Simulation summary

hexagonal CsMgCl3 in P63/mmc, -4.5% biaxial strain in the (0001) plane, other dimensions held | DFT (LDA) | energy relative to the unstrained cell 29.11 meV/atom | mean in-plane stress, positive in tension -4.847 GPa
SnSi5 in P3m1, on the lattice of GeSi5 | PET-OMat-S (machine-learned potential) | elastic constant C44 40.81 GPa | Poisson's ratio (Hill average) 0.301 | longitudinal speed of sound in a polycrystal 6.941 km/s | transverse speed of sound in a polycrystal 3.704 km/s | elastic Debye temperature 447.3 K
Ge2ZrSnO6 in No. 160 | DFT-PBEsol | formation energy -1.97 eV/atom
Sb2Te3 in C2/c | DFT-PBEsol | volume 31.0 Å³/atom; vs measured: Sb2Te3 (R-3m): volume = 31.24 Å³/atom (diffraction)
W3MoSe8 in No. 25 | rev-vdW-DF2 (remark: doubtful) | hole mass (harmonic mean over directions) 0.937 m_e
Sn2ZrPtS4Se4, sheet, +3% uniaxial strain in its plane, at right angles to a shortest lattice vector | DFT-r2SCAN | electron affinity 5.48 eV
Ni3Ag3Ga2 in Pmmm | DFT-PBE | theoretical band gap 0.00 eV
TiSi2O6 in C2, +1% biaxial strain in the (100) plane, other dimensions held | DFT-PBE | hole mass (harmonic mean over directions) 2.992 m_e | energy relative to the unstrained cell 0.542 meV/atom | mean in-plane stress, positive in tension 0.657 GPa